Calculated properties

Task: estimate the SOGGA11 result for CrCo (Pnma).
Answer: density of states within about 0.2 eV of the Fermi level 1.360 states/eV per atom

Q: What does HSE06+D3(BJ) give for C12H4N4S3 (Pna21) (at 4.5 GPa)?
A: The theoretical smallest direct gap is 1.728 eV.

Q: What does mBEEF give for Hf2ZrVO8 (P-42m)?
A: The reflectance at 589 nm is 17.94 %, the refractive index at 589 nm is 2.470, the extinction coefficient at 589 nm is 0.011, the refractive index at 193 nm is 2.428 and the extinction coefficient at 193 nm is 1.118.

Task: estimate the GGA-PBEsol result for V5RhIn2 (P-4m2).
Answer: density of states within about 0.2 eV of the Fermi level 0.766 states/eV per atom

Q: What does r²SCAN give for TiNbNi2Cu2 (P-3m1)?
A: The formation energy is -0.12 eV per atom.

Q: What does HSE06@PBE give for YGaN2 (P3m1)?
A: The theoretical band gap is 2.40 eV.

Task: estimate the mBEEF result for magnesium telluride (MgTe) (Fm-3m) (+1% [001] uniaxial strain).
Answer: median energy of the optical transitions 4.908 eV, energy relative to the unstrained cell 0.643 meV/atom and uniaxial stress, positive in tension 0.791 GPa

Task: estimate the GGA-PBEsol result for Mg2SnSiAs4 (I-4) ((100) biaxial strain, ε = +2%).
Answer: volume 25.9 Å³ per atom

Task: estimate the r2SCAN+rVV10 result for SnS (Amm2).
Answer: density of states within about 0.2 eV of the Fermi level 0.043 states/eV per atom

Task: estimate the HSE result for HfZr2Pt2NiAl3 (Amm2).
Answer: density of states within about 0.4 eV of the Fermi level 0.259 states/eV per atom

Q: What does HSE give for strontium dioxide (SrO2) (Pnma) ((010) biaxial strain, ε = +1%)?
A: The theoretical band gap is 4.42 eV.

Task: estimate the GGA-PBEsol result for Sr5Bi2OSe (P4/mmm).
Answer: volume 31.3 Å³ per atom

Task: estimate the r2SCAN+rVV10 result for ZrCrAs (Pnma).
Answer: formation energy -0.83 eV per atom

Q: What does PET-OMat-S (machine-learned potential) give for CoNiCu6 (P4/mmm)?
A: The elastic constant C44 is 88.77 GPa, the Poisson's ratio (Hill average) is 0.341, the longitudinal speed of sound in a polycrystal is 5.025 km/s, the transverse speed of sound in a polycrystal is 2.468 km/s and the elastic Debye temperature is 364.9 K.

Q: What does r²SCAN give for Ca2HfTiO6 (I4/m) (remark: doubtful)?
A: The mean electron effective mass is 1.06 electron masses.

Task: estimate the SOGGA result for ZrTiSi (Pnma).
Answer: density of states within about 0.4 eV of the Fermi level 0.982 states/eV per atom

Task: estimate the HSE result for MgLaNO (Pca21).
Answer: theoretical band gap 2.55 eV

Task: estimate the r2SCAN+SOC result for Hf4NbN4 (I4/m).
Answer: volume 12.5 Å³ per atom

Q: What does r²SCAN give for LuAgO2 (P63/mmc) (remark: doubtful)?
A: The hole mass (harmonic mean over directions) is 1.374 m_e.

Task: estimate the r²SCAN result for PdPt7Sn (Imm2).
Answer: formation energy -0.18 eV per atom

Q: What does OFR2 give for Pt2PdNi3 (P2/m) (on the lattice of Co2PdNi3)?
A: The net magnetic moment is 0.43 μB per atom.

Q: What does HSE give for Li3WO3H3 (R3)?
A: The formation energy is -1.30 eV per atom.

Q: What does AM05 give for HfZr2In (P4/mmm)?
A: The volume is 21.4 Å³ per atom.

Q: What does r²SCAN give for In2Al2P3Sb (Cm) (same cell size and shape as Ga2Al2P3Sb)?
A: The shear modulus (Hill average) is 35.72 GPa, the Young's modulus (Hill average) is 96.31 GPa, the Poisson's ratio (Hill average) is 0.348, the longitudinal speed of sound in a polycrystal is 5.756 km/s and the transverse speed of sound in a polycrystal is 2.779 km/s.

Q: What does GGA-PBEsol give for cadmium tin diarsenide (CdSnAs2) (Cm) (same cell size and shape as HgSnAs2) (remark: doubtful: it relaxed to a cell whose proportions differ from the given one's by over 8%)?
A: The theoretical band gap is 0.00 eV.
Measurements on unstrained CdSnAs2 (chalcopyrite, I-42d) find a band gap of 0.26 eV.

Task: estimate the LDA (VWN) result for PbWS2Se2 (P-3m1).
Answer: theoretical band gap 0.00 eV

Task: estimate the HISS result for TmNiGe (P63/mmc) (on the lattice of TmAuGe).
Answer: density of states within about 0.2 eV of the Fermi level 0.459 states/eV per atom, spin polarisation near the Fermi level -1.65 % and largest spin moment on one atom 1.996 μB

Q: What does r²SCAN give for Mo2Al2C (P63/mmc)?
A: The density is 5.898 g/cm³, the mean distance to the nearest neighbour is 2.310 Å, the lattice constant a is 3.008 Å, the lattice constant c is 18.53 Å and the mean distance from the Al site to its 10 nearest neighbours is 2.887 Å.

Task: estimate the HSE06+D3 result for AsOFCl2 (P21/c) (P = 2 GPa).
Answer: theoretical band gap 4.93 eV

Q: What does HSE give for BaSrMgH6 (P3m1)?
A: The volume is 13.1 Å³ per atom.

Q: What does GGA-PBEsol give for tetragonal CsO2 (I4/mmm) (+2.4% biaxial strain in the (001) plane, other dimensions held) (remark: without LO-TO splitting)?
A: The highest zone-center phonon frequency is 1189 cm⁻¹.
Measurements on unstrained CsO2 (I4/mmm) find a highest zone-centre phonon of 1137 cm⁻¹ (300 K, Raman).

Task: estimate the TM result for W8Al (Immm).
Answer: volume 15.7 Å³ per atom